A Cl_S center in Li3NbS4 (space group P-43m, cubic) (1 in 16) was studied in PBEsol, where its net spin moment of the cell equals 0.998 μB and its largest spin moment on one atom equals 0.530 μB.
Within HSE06@PBE, a S_I center (site 2 of 3) in a sheet of ordered MgI0.75Br1.25 (16.7% S) is found to have an electron affinity of 5.5 eV.
Within SevenNet-0 (machine-learned potential), Sn3SeTe2(10-10) surface (space group P-3m1, trigonal) (15.1 Å film) is found to have a surface energy of 0.2 J/m2.
Within PBE, the (110) surface of rock-salt ScN (space group Fm-3m) (9.6 Å film) is found to have a surface energy of 2.6 J/m2.
Within optB88-vdW, CsK3Li2La2Cl12 (space group P-4m2) (remark: doubtful: it includes the strain energy of another functional's geometry) is found to have a formation energy of -2.6 eV/atom.
An atomically thin sheet of SbTaSe4 (space group Cm, monoclinic) (3 layers) was studied in LDA, where its work function equals 5.6 eV.
LiCuHgI4 (space group P222, orthorhombic) was studied in PBEsol (remark: doubtful), where its electron effective mass equals 0.20 m_e.
An atomically thin sheet of β-MoTe2 (1 layer) was studied in PBE+D3(BJ), where its density of states within about 0.2 eV of the Fermi level equals 0.263 states/eV per atom.
As measured, bulk TaGeSi (phase not stated) has a band gap of 0 eV (metallic, no gap). TaGeSi(0001) surface (space group P3212, trigonal) (11.1 Å film) was studied in PBE, where its theoretical band gap equals 0.0 eV.
Within PBE, TaPbS2(11-20) surface (space group P63/mmc, hexagonal) (8.2 Å film) is found to have a work function of 3.9 eV.
PdNiAu2(110) surface (space group P4/mmm, tetragonal) (4.1 Å film) was studied in RPBE, where its magnetic moment equals 0.2 μB/atom.
Experiment gives H4NBr (P-43m) a volume of 10.67 Å³/atom (diffraction). Within r2SCAN, H4NBr (space group P-43m, cubic) is found to have a volume of 11 Å³/atom.
Within PET-OMAD-S (machine-learned potential), the (11-20) surface of Ti2Sn (space group P63/mmc) (7.0 Å film) is found to have a surface energy of 1.5 J/m2.
In experiments on LaI2 (I4/mmm), a = 3.922, c = 13.97 Å (diffraction). LaI2 (space group I4/mmm, tetragonal) was studied in PBE+D3(BJ), where its lattice constant a equals 3.903 Å, its lattice constant c equals 13.70 Å, its density equals 6.248 g/cm³, its mean distance to the nearest neighbour equals 3.341 Å and its mean spacing of the layers equals 6.852 Å.
Within PBE, Bi substituting for V in rutile VO2 (space group P42/mnm) (1 in 8) is found to have a density of states within about 0.4 eV of the Fermi level of 0.439 states/eV per atom, a spin polarisation near the Fermi level of 82.92 %, a net spin moment of the cell of 6 μB and a largest spin moment on one atom of 1.056 μB.
Within PBE, LiDyS2 (space group R-3m) is found to have a density of states within about 0.2 eV of the Fermi level of 1.183 states/eV per atom, a mean Fermi velocity of 0.596 10⁵ m/s, a spin polarisation near the Fermi level of -99.89 % and a largest spin moment on one atom of 4.750 μB.